Calculated properties

At the PW91 level, spinel cadmium indate shows a calculated maximum bandgap in the neighbourhood of the Fermi energy of 0.874 eV and a calculated HOMO-LUMO energy gap ΔE<sub>HL</sub> of 0.874 eV. According to MACE-MPA-0 (machine-learned potential), Al8C4SO3 in R3m (remark: doubtful: it relaxed to a cell whose proportions differ from the given one's by over 8%) has a bulk modulus of 68 GPa. According to LDA, the (110) surface plane of zinc-blende SiGe (21.8 Å film with H-terminated surfaces) has an electron affinity (EA) of 3.6 eV. According to PET-OMat-S (machine-learned potential), H<sub>i</sub><sup>0</sup> in Ge<sub>5</sub>Si in Cm, no. 8 (30-atom simulation cell, Ge-rich chemical potentials) has a formation energy E<sub>f</sub> of 1.1 eV. According to MACE-MPA-0 (machine-learned potential), V<sub>P</sub><sup>0</sup> (site 3 of 4) in Ga<sub>3</sub>AlP<sub>4</sub> in P3m1, no. 156 (supercell size: 32 atoms, reference: pure elements) has a formation energy E<sub>f</sub> of 2.9 eV. At the GGA-PBEsol level, the (010) surface of BaSrCuO3 in Imm2 (8.1 Å film) shows an electron affinity (EA) of 2.7 eV. According to PET-OMat-S (machine-learned potential), Mn3Fe in Pm-3m has a ΔH<sub>f</sub> of 0.0 eV per atom. At the PET-OMAD-S+D3(BJ) (machine-learned potential) level, InAl<sub>4</sub>P<sub>5</sub> in R3m, no. 160 shows an isotropic shear modulus μ (Hill approximation) of 38.75 GPa, a Young's modulus (Voigt–Reuss–Hill average) of 100.7 GPa, a stiffness matrix element C11 of 142.6 GPa, a stiffness matrix element C12 of 57.59 GPa, a stiffness matrix element C13 of 48.46 GPa and a stiffness matrix element C33 of 156.3 GPa. At the PBE+D4 level, the (101) surface plane of stishovite (silica) in P4<sub>2</sub>/mnm, no. 136 (slab thickness = 9.0 Å) shows an ionization potential of 7.2 eV. Experimentally, SiO2 (amorphous) has an ionisation energy of 9.4 eV. According to PET-OMat-S (machine-learned potential), a neutral Ag vacancy in AgCuO in Cmme (24-atom cell, from the pure elements) has a formation energy E<sub>f</sub> of 0.3 eV. According to MACE-MPA-0+D3(BJ) (machine-learned potential), Mg<sub>2</sub>CdZnO<sub>4</sub> in P3m1, no. 156 (remark: without LO-TO splitting) has a maximum zone-center phonon frequency (no LO-TO splitting) of 595 cm-1. At the GGA-PBEsol level, the (010) surface plane of NbW<sub>2</sub>Mo<sub>2</sub> in Fmm2, no. 42 (slab thickness = 9.0 Å) shows a surface energy of 3.2 J/m². At the GGA-PBE level, the (110) surface plane of chalcopyrite copper gallium sulfide (slab thickness = 11.3 Å) shows an ionization potential of 5.3 eV. According to LDA, NaCl-type holmium nitride has a net magnetization of 2.0 μB per atom. Experimentally, HoN (Fm-3m) has a saturation moment per atom of 4.6 μB (0 K). According to HSEsol, the (001) surface plane of B-tantalum pentoxide in C2/c, no. 15 (slab thickness = 13.4 Å) has a calculated E<sub>g</sub>^dir of 4.280 eV. As measured, bulk Ta2O5 (Amm2) has a band gap of 4.0 eV (powder, diffuse reflectance). At the MACE-MPA-0 (machine-learned potential) level, Pd<sub>4</sub>Ni<sub>2</sub>SnGe<sub>2</sub> in Pm, no. 6 shows a bulk modulus of 143 GPa. According to HSE06@PBE, a sheet of Mg<sub>4</sub>I<sub>5</sub>Br<sub>3</sub> in Cm, no. 8 (thickness 1 layer) has a calculated electronic band gap of 4.7 eV. According to GGA-PBEsol, the (100) surface plane of TaSiAs in P4/nmm, no. 129 (slab thickness = 7.0 Å) has a surface energy of 2.1 J/m². According to GGA-PBE, P substituting for C in 3C-SiC in F-43m (6.25% P) has a lattice constant a of 4.430 Å, an average distance from the dopant site to its 4 nearest neighbors of 2.178 Å and a volumetric strain based on volume per atom of 3.477 %. According to GGA-PBE, the (11-20) surface plane of InGaAsSb in R3m, no. 160 (slab thickness = 8.8 Å) has an electron affinity (EA) of 4.0 eV. At the PET-OMAD-S+D3(BJ) (machine-learned potential) level, InGaSSe in R3m, no. 160 (remark: without LO-TO splitting) shows a maximum zone-center phonon frequency (no LO-TO splitting) of 301 cm-1. At the GGA-PBEsol level, ZrTiSn2 in Pmn21 shows a ΔH<sub>f</sub> of -0.4 eV per atom. At the GGA-PBE level, Sb<sub>As</sub> (next to 6 Ba and 3 Na) in NaLiBa<sub>2</sub>As<sub>2</sub> in P-62m, no. 189 (1 in every 12 substituted) shows a lattice constant a of 8.077 Å, a cell length c of 9.540 Å, an average distance from the dopant site to its 9 nearest neighbors of 3.416 Å and a volumetric strain based on volume per atom of 1.550 %. According to HSE, the (001) surface plane of cubic rubidium borohydride in F-43m, no. 216 (slab thickness = 10.4 Å) has a calculated electronic band gap of 6.7 eV. According to PET-MAD-S 1.6 (machine-learned potential), ZrTiSi<sub>2</sub> in P2<sub>1</sub>/m, no. 11 has a bulk modulus of 134 GPa. According to GGA-PBEsol, Hf<sub>Zr</sub><sup>0</sup> in Ba<sub>2</sub>HfZrO<sub>6</sub> in P4/mmm, no. 123 (calculated in a cell of 40 atoms) has a mean outward relaxation of the nearest neighbours around the defect of -0.013 Å and a largest displacement of a host atom of 0.016 Å. According to GGA-PBEsol, scheelite-type sodium perrhenate has a polarization-averaged long-wavelength refractive index of 1.934 and a signed birefringence (n<sub>ε</sub> − n<sub>ω</sub>) of 0.028. According to GGA-PBEsol, a sheet of Ge<sub>2</sub>TeS has an ionization potential of 4.4 eV. At the PET-OMAD-S (machine-learned potential) level, the (11-20) surface plane of wurtzite copper(I) chloride (slab thickness = 3.7 Å) shows a surface energy of 0.1 J/m². At the PET-OMat-S (machine-learned potential) level, the (010) surface plane of Al<sub>2</sub>Cu in Cmcm, no. 63 (slab thickness = 17.5 Å) shows a surface energy of 1.1 J/m². At the LDA level, the (001) surface plane of β-tin telluride (slab thickness = 6.3 Å) shows a calculated electronic band gap of 0.5 eV. Experiment gives bulk SnTe (Fm-3m) a band gap of 0.18 eV. According to r²SCAN, the (010) surface of C54 TiGe2 in Fddd (10.7 Å film) has a density of states within about 0.2 eV of the Fermi energy of 0.469 states/eV per atom.